Mo2N (I41/amd): theory against experiment

Lattice constant a
- calculated, AM05: 4.207 Å
- calculated, optB86b-vdW: 4.242 Å
- calculated, MS2: 4.235 Å
- calculated, PBE0: 4.221 Å
- calculated, HSE06+D3: 4.18 Å
- calculated, PBEsol: 4.216 Å
- calculated, LAK: 4.305 Å
- calculated, r2SCAN: 4.257 Å
- calculated, B3LYP: 4.27 Å
- calculated, HSE06: 4.206 Å
- calculated, LDA: 4.19 Å
- calculated, SCAN: 4.251 Å
- calculated, HSEsol: 4.18 Å
- calculated, PBE: 4.252 Å
- measured: 4.204 Å (β, tetragonal)
- measured: 4.21 Å (tetragonal)
- measured: 4.2 Å (diffraction)

Volume
- calculated, vdW-DF-cx: 11.84 Å³/atom
- calculated, revPBE: 12.22 Å³/atom
- calculated, r²SCAN0: 11.67 Å³/atom
- calculated, AM05: 11.71 Å³/atom
- calculated, HSE06: 11.7 Å³/atom
- calculated, r2SCAN: 11.96 Å³/atom
- calculated, LDA: 11.57 Å³/atom
- calculated, PBE: 12.1 Å³/atom
- calculated, optB88-vdW: 12.14 Å³/atom
- calculated, PBE0: 11.71 Å³/atom
- calculated, PBEsol: 11.77 Å³/atom
- calculated, PET-OMat-S (machine-learned potential): 12.05 Å³/atom
- calculated, MS2: 11.85 Å³/atom
- calculated, LAK: 12.3 Å³/atom
- measured: 11.76 Å³/atom (diffraction)

Formation energy
- calculated, PET-MAD-S 1.6 (machine-learned potential): -0.328 eV/atom
- calculated, r²SCANh: -0.291 eV/atom
- calculated, PET-OMat-S (machine-learned potential): -0.277 eV/atom
- calculated, LDA: -0.552 eV/atom
- calculated, r2SCAN: -0.319 eV/atom
- calculated, PBEsol: -0.409 eV/atom
- calculated, HSE06+D3: -0.309 eV/atom
- calculated, PBE: -0.267 eV/atom
- calculated, revTPSS: -0.316 eV/atom
- calculated, HSEsol: -0.347 eV/atom
- calculated, PBE0: -0.231 eV/atom
- calculated, HSE06: -0.246 eV/atom
- calculated, AM05: -0.357 eV/atom
- calculated, vdW-DF-cx: -0.419 eV/atom
- measured: -81.9 kJ/mol, or -0.283 eV per atom (formation enthalpy, at 298 K, by combustion calorimetry)
- measured: -69.61 kJ/mol, or -0.2405 eV/atom (formation enthalpy, powder, 298 K, combustion calorimetry)
- measured: -81.89 kJ/mol, or -0.2829 eV/atom (formation enthalpy, powder, 298 K, combustion calorimetry)

Density
- calculated, r²SCAN+rVV10: 9.59 g/cm³
- calculated, r2SCAN: 9.53 g/cm³
- calculated, PBE: 9.41 g/cm³
- calculated, LDA: 9.803 g/cm³
- calculated, PBEsol: 9.671 g/cm³
- measured: 9.3 g/cm³ (β, tetragonal)

Lattice constant c
- calculated, PBE0: 7.889 Å
- calculated, PBE+D3: 7.935 Å
- calculated, AM05: 7.937 Å
- calculated, OFR2: 7.915 Å
- calculated, PBEsol: 7.957 Å
- calculated, r2SCAN: 7.916 Å
- calculated, LAK: 7.964 Å
- calculated, r²SCAN+D4: 7.9 Å
- calculated, LDA: 7.912 Å
- calculated, r²SCAN+D3: 7.887 Å
- calculated, PBE: 8.016 Å
- calculated, revPBE+D3: 7.856 Å
- calculated, HSE06: 7.953 Å
- calculated, optB86b-vdW: 7.973 Å
- measured: 8.01 Å (tetragonal)
- measured: 8.06 Å (tetragonal)
- measured: 8 Å (diffraction)